Computed values

r²SCAN+rVV10 run on VOBr2 (Imm2) finished: spin-spiral stabilization energy relative to the most stable collinear configuration = 0.0 meV per magnetic atom, spin-spiral rotation angle per unit length = 0 ° per nm, deviation from collinearity of the nearest mutually rotated spins in the spin spiral = 0.00 deg, proportion of the spin-twist energy penalty cancelled by competing interactions = 100 %
r2SCAN run on BaIrIn4 (Pmma, no. 51) finished: incompressibility = 55 GPa
r2SCAN run on AgPd2SnSe4 (P-3m1, no. 164) finished: V/N = 20.9 A^3/atom
PBE run on UMgSn (I4/mmm) finished: formation energy from the elements = 0.05 eV per atom
PBE run on Sc4ZrSi5 (Cmcm, no. 63) finished: crystallographic density Dx = 3.78 g/cc, energy above the lowest-energy combination of other phases = 7 meV/atom, cohesive energy of the solid = 5.40 eV per atom, Fermi-level density of states = 0.51 per eV per atom
r2SCAN run on MgCdSn (P63mc) finished: V/N = 24.6 A^3/atom
r²SCAN+U run on NiAs-type MgO finished: formation energy from the elements = -2.89 eV per atom; vs expt.: MgO (periclase, Fm-3m): formation enthalpy -601.2 kJ/mol (298 K)
r2SCAN run on Ca5CdSn3 (R-3m, no. 166) finished: crystallographic density Dx = 4.02 g/cc, energy above the lowest-energy combination of other phases = 84 meV/atom, cohesive energy of the solid = 2.99 eV per atom, Fermi-level density of states = 0.53 per eV per atom
r2SCAN run on ScCuAuSi2 (I-4m2, no. 119), spin polarization neglected finished: formation energy from the elements = -0.48 eV per atom
r2SCAN run on B2 NdCd finished: V/N = 28.4 A^3/atom
PBE run on Pb3I5Cl (P2/m, no. 10) finished: V/N = 60.2 A^3/atom
r²SCAN+rVV10 run on Cd3BeS4 (P63mc) finished: crystallographic density Dx = 4.51 g/cc, energy above the lowest-energy combination of other phases = 31 meV/atom, cohesive energy of the solid = 3.39 eV per atom
r2SCAN run on Cu2Mn2O5 (C2/m, no. 12) finished: energy advantage of parallel spin alignment over the best alternative arrangement = 7.7 meV per magnetic atom
r2SCAN run on Ac2HAsO2 (P3m1, no. 156) finished: crystallographic density Dx = 7.76 g/cc, energy above the lowest-energy combination of other phases = 95 meV/atom
PBE run on UOsSn (F-43m) finished: formation energy from the elements = 0.10 eV per atom
r2SCAN run on spinel CdCr2Se4 (Fd-3m, no. 227) finished: size of the bipolar splitting = 0.00 eV
r²SCAN+U run on CaNi2Cl6 (Fddd, no. 70) finished: formation energy from the elements = -1.55 eV per atom
PBEsol run on MgAgSb (Cmcm), compare: mixture finished: V_PBEsol = 22.11 A^3/atom, formation energy calculated with the PBEsol functional = -0.177 eV per atom; vs expt.: MgAgSb (I-4c2): volume 22.27 Å³/atom (diffraction)
r2SCAN run on ZrTiAs (I4/mmm, no. 139) finished: V/N = 17.7 A^3/atom
r2SCAN run on Li3Sc3Pt2Sn3 (Imm2, no. 44) finished: crystallographic density Dx = 7.54 g/cc, cohesive energy of the solid = 4.24 eV per atom, Fermi-level density of states = 0.202 per eV per atom
a study of an altermagnet's splitting in HSE06 (with r²SCAN's k-mesh correction) run on CuFeS2 (Fmm2, no. 42) (remark: from a coarse k-mesh) finished: mean AM spin splitting at the HSE06 level = 0.086 eV
PBE run on FeSn2 (I4/mcm, no. 140) finished: V/N = 19.1 A^3/atom; vs expt.: volume 18.92 Å³/atom (295 K, diffraction)
r²SCAN+U run on NaNiFeF7 (Imma, no. 74) finished: maximum atomic magnetic moment μ_max = 3.63 μ_B, net magnetization = 0.51 T, unsigned degree of spin polarisation at EF = 100 %, energy advantage of parallel spin alignment over the best alternative arrangement = 10 meV per magnetic atom
r²SCAN+U run on Na3Mn2Sb3O12 (P2, no. 3) finished: V/N = 13.6 A^3/atom